Calculated properties

PBEsol gives orthorhombic SnSrO$_{3}$ [Imma] a V/N of 13.2 Å³/atom. In experiments on SnSrO3 (Pnma), the volume is 13.07 Å³/atom (diffraction).
rigid-ion Morse (force field) predicts that Ca5Zn2O7 [C2/m] has a wavenumber of the lowest-lying optical phonon at the Brillouin zone centre (negative if imaginary) of -159.4 1/cm.
PBE predicts that L10 PdZn [P4/mmm] (+2% uniaxial strain along [100]) has a V/N of 14.5 Å³/atom. In the lab, unstrained PdZn (P4/mmm) shows a volume of 14.06 Å³/atom (diffraction).
rev-vdW-DF2 predicts that monoclinic WAgP$_{2}$Se$_{6}$ [C2] has a density of states N(E) averaged over approximately E$_{F}$ ± 0.2 eV of 0.531 states/eV per atom.
GW (G0W0@PBE) gives alpha-cristobalite-like CO$_{2}$ (-3.6% biaxial strain parallel to (001)) a computed bandgap of 9.75 eV.
PBE predicts that tetragonal Zr$_{2}$TiHfS$_{8}$ [I$\bar{4}$2m] has a wavenumber of the lowest-lying optical phonon at the Brillouin zone centre (negative if imaginary) of -36.72 1/cm.
LDA gives orthorhombic GeO [Pmn2$_{1}$] a V/N of 14.6 Å³/atom.
SevenNet-l3i5 (machine-learned potential) predicts that Sr2SnNbO6 [P4/mmm] has a V/N of 13.9 Å³/atom.
MACE-MPA-0 (machine-learned potential) predicts that tetragonal ZrTiPb$_{2}$O$_{6}$ [P4/mmm] (remark: without LO-TO splitting) has a highest phonon wavenumber at q = 0 (without LO–TO splitting) of 716 1/cm.
PBEsol predicts that In3AlSb4 [Pmm2] (+1.5% biaxial strain in the (100) plane, other dimensions held) has an E$_{strained}$ − E$_{unstrained}$ of 3.550 meV per atom and an average in-plane stress (tensile positive) of 1.425 GPa.
PBEsol predicts that monoclinic Ni$_{2}$Pd$_{2}$SiGe$_{3}$ [Pm] (-1% biaxial strain parallel to (001)) has a V/N of 14.0 Å³/atom.
PBEsol predicts that monoclinic BiBaO$_{3}$ [C2/m] (+1% biaxial strain parallel to (100)) has a density of states N(E) averaged over approximately E$_{F}$ ± 0.2 eV of 0.039 states/eV per atom.
HSE06 gives monoclinic VNiAsO$_{6}$ [Cc] a magnetic moment of 0.22 μ_B/atom.
PET-OMat-S (machine-learned potential) gives CaCu5-type Cu$_{5}$Sr (+4.5% biaxial strain parallel to (0001)) a V/N of 16.9 Å³/atom. When unstrained Cu5Sr (P6/mmm) is measured, the volume is 16.21 Å³/atom (diffraction).
PET-OMat-S (machine-learned potential) gives rhombohedral PdCo$_{3}$Si$_{4}$ [R3] a VRH shear modulus G of 82.62 GPa, a VRH-averaged elastic modulus E of 217.8 GPa, an elastic constant C$_{11}$ of 311.3 GPa, an elastic constant C$_{12}$ of 140.9 GPa, an elastic constant C$_{13}$ of 139.9 GPa and an elastic constant C$_{33}$ of 331.2 GPa.
AM05 predicts that monoclinic MoW$_{2}$Nb [P2/m] (+1% biaxial strain parallel to (001)) has a density of states N(E) averaged over approximately E$_{F}$ ± 0.2 eV of 0.421 states/eV per atom, a Fermi velocity averaged over the Fermi surface of 7.715 10⁵ m/s, an E$_{strained}$ − E$_{unstrained}$ of 4.411 meV per atom and an average in-plane stress (tensile positive) of 4.439 GPa.